crystal & symmetry & case & method & remark & result & expt. \\
\hline
Ti2PdZn(110) surface & P4/mmm, no. 123 & 9.0 Å film & rev-vdW-DF2 & - & work function 4.75 eV & - \\
Co2Pd(001) surface & Immm, no. 71 & 15.8 Å film & DFT-PBEsol & - & surface energy 2.77 J/m² & - \\
TiSnSe(11-20) surface & P3m1, no. 156 & 8.4 Å film & MACE-MPA-0 (machine-learned potential) & - & surface energy 0.53 J/m² & - \\
rutile GeO2(001) surface & P42/mnm, no. 136 & 8.7 Å film & DFT-PBE & - & mean distance to the nearest neighbour 1.839 Å; distance between the film's outermost nuclei 7.654 Å; shortest distance between two atoms 1.809 Å & - \\
ZrSn2SeS5 & - & sheet & DFT-PBEsol & doubtful & ionization potential 6.34 eV & - \\
Ta4CN & P-3m1, no. 164 & niobium substitutional on tantalum (Nb_Ta) (next to 3 C), 1 in 16 & DFT-PBEsol & - & density of states within about 0.4 eV of the Fermi level 0.356 states/eV per atom & - \\
Zn6SeTe5 & P3m1, no. 156 & neutral tellurium vacancy (V_Te) (site 4 of 5), 36-atom cell, from the pure elements & TPSS & doubtful: it includes the strain energy of another functional's geometry & defect formation energy 2.61 eV & - \\
fluorite-type CoSi2 & Fm-3m & (110) surface, 3.8 Å film & DFT-r2SCAN & - & work function 4.91 eV & CoSi2 (Fm-3m): work function 4.55 eV (polycrystal) \\
AuAgZn2 & Fm-3m, no. 225 & - & WC & - & density of states within about 0.2 eV of the Fermi level 0.235 states/eV per atom; mean Fermi velocity 14.29 10⁵ m/s & - \\
BiOBr & Pnma, no. 62 & - & DFT-r2SCAN & - & energy of formation -1.22 eV per atom & BiOBr (P4/nmm): formation enthalpy -297 kJ/mol \\
hexagonal Y2O2S & P-3m1 & (11-20) surface, 7.5 Å film & DFT-PBEsol & - & surface energy 1.28 J/m² & - \\
TaTiSe4 & P-6m2 & neutral Se vacancy (next to 3 Ta), 24-atom cell & PBE+D3(BJ) & - & mean outward shift of the defect site's first shell of neighbours 0.225 Å; largest shift of a host atom 0.457 Å & - \\
RuRhAl2 & P4/mmm & - & BLYP & doubtful: it includes the strain energy of another functional's geometry & energy of formation -0.87 eV per atom & - \\
Ge4H & - & free-standing 2D crystal & DFT-PBE & - & lattice constant a 4.072 Å; height between the outermost atoms 13.81 Å & - \\
Hg6SeTe5 & Cm, no. 8 & - & DFT-PBEsol & - & shortest distance between two atoms 2.681 Å & - \\
ilmenite-type MgGeO3 & R-3 & (0001) surface, 4.6 Å film & DFT-PBE & - & surface energy 0.92 J/m² & - \\
cubic LaH2 & - & - & revPBE+D3(BJ) & - & density of states within about 0.2 eV of the Fermi level 0.286 states/eV per atom; mean Fermi velocity 5.578 10⁵ m/s & - \\
ordered Mg0.5Zn0.5Al2S4 & F-43m, no. 216 & - & DFT-PBEsol & - & static permittivity 10.8 & - \\
LiScO2(001) surface & P41212, no. 92 & 6.6 Å film & DFT-HSE06 & - & ionization potential 5.88 eV & - \\
θ-TaN(11-20) surface & - & 13.3 Å film & r2SCAN+SOC & - & work function 4.58 eV & TaN (phase not stated): work function 4.3 eV (film, approximate, gate metal) \\
C15 HfZn2 & Fd-3m, no. 227 & zirconium substitutional on hafnium (Zr_Hf), 1 in 8 & vdW-DF-cx & doubtful & density of states within about 0.4 eV of the Fermi level 0.893 states/eV per atom & - \\
rock-salt TaC & Fm-3m & neutral Ta vacancy, 32-atom cell, Ta-rich & PET-OMat-S (machine-learned potential) & - & defect formation energy 3.52 eV & - \\
LiMg7 & P-6m2, no. 187 & under +0.5% of biaxial strain in the (0001) plane & PBE+D3(BJ) & - & density of states within about 0.4 eV of the Fermi level 0.398 states/eV per atom & - \\
WSeTe & P63mc, no. 186 & free-standing 2D crystal, 1 layer & rVV10 & doubtful & electron affinity 4.08 eV & - \\
alpha-CdSO4(100) surface & - & 9.9 Å film & HSE06@PBE & - & ionization potential 9.00 eV & - \\
Ag3Ir & Pm-3m, no. 221 & - & MACE-MPA-0 (machine-learned potential) & - & energy of mixing from Ir and Ag in the Fm-3m structure 382.7 meV/atom & - \\
Ta2W3 & Fmmm & (010) surface, 4.6 Å film & DFT-PBEsol & - & density of states within about 0.2 eV of the Fermi level 1.268 states/eV per atom & - \\
α-SnO & P4/nmm, no. 129 & free-standing 2D crystal, 3 layers & WC & - & ionization potential 4.17 eV & SnO (P4/nmm): ionisation energy 4.65 eV (film, p-type, measured in air, photoelectron spectroscopy in air) \\
Mo6AlSi & Pm-3, no. 200 & neutral molybdenum antisite on the aluminum site (Mo_Al), 32-atom cell & WC & - & density of states within about 0.4 eV of the Fermi level 0.581 states/eV per atom & - \\
NbSSe & R3m, no. 160 & free-standing 2D crystal, 3 layers & vdW-DF-cx & doubtful & work function 5.87 eV & - \\
geikielite (MgTiO3) & R-3, no. 148 & - & DFT (LDA) & - & volume 10.0 Å³ per atom & volume 10.25 Å³/atom (diffraction) \\
WSTe & R3m & sheet, 2 layers & optB88-vdW & doubtful & work function 3.31 eV & - \\